Calculated properties

Crystal, Space group, System, Theory, Remark, Volume [Å³ per atom], experiment
orthorhombic SrIrO3, "Imma, No. 74", -, PET-OMat-S (machine-learned potential), -, 12.7, -
Ti2Si3C5, I-4m2, -, BEEF-vdW, -, 11.6, -
MgZn4SeTe4, Imm2, -, LDA, -, 27.1, -
cubic BaSrMg4, "F-43m, No. 216", -, WC, -, 31.5, -
orthorhombic elemental rubidium, "Fddd, No. 70", -, MACE-MPA-0 (machine-learned potential), doubtful: it relaxed to a cell whose proportions differ from the given one's by over 8%, 97.0, "Rb (Im-3m): volume 87.10 Å³/atom (5 K, diffraction)"
monoclinic CuGe2As3, "Cc, No. 9", -, r2SCAN, -, 22.0, -
B2PAs, P-4m2, -, TM, -, 12.4, -
tetragonal Na2AlGaSe4, "I-42m, No. 121", -, r2SCAN, -, 23.1, -
beta-niobium hemicarbide, "P-31m, No. 162", -, r2SCAN, -, 14.0, -
rhombohedral KIrSe2, "R-3m, No. 166", -, r2SCAN, -, 22.9, -
hexagonal RhZn2Al6, "P-62m, No. 189", -, MACE-MPA-0 (machine-learned potential), -, 15.5, -
cubic AuNi7, "Fm-3m, No. 225", -, AM05, -, 11.2, -
tetragonal GaGe2Sb, "I-42d, No. 122", -, SevenNet-l3i5 (machine-learned potential), -, 26.8, -
LaAuGa6, P4/mmm, at 15 GPa, optB88-vdW, -, 17.5, -
WRuCo2, I-4m2, -, PBEsol, -, 12.3, -
tetragonal Hf2NbCN2, "I4/mmm, No. 139", -, r²SCAN-L, -, 11.6, -
tetragonal Fr2ZnH4, "I4/mmm, No. 139", -, r²SCAN+SOC, -, 19.5, -
hexagonal Ti3Sn, -, -, HSE06, -, 17.6, -
tetragonal In2AlN3, "I-4m2, No. 119", -, r2SCAN, -, 13.7, -
hexagonal Hf2ZrRuN4, "P-6m2, No. 187", -, r2SCAN, -, 11.4, -
tetragonal Ti3VC2N2, "P4mm, No. 99", -, r2SCAN, -, 9.5, -
half-Heusler TiIrAs, -, -, LDA, -, 16.5, -
Br4ICl3, Imm2, -, rVV10, -, 30.5, -
trigonal Sn3Se4Te2, "P-3m1, No. 164", -0.8% uniaxial strain along [11-20], rVV10, -, 28.7, -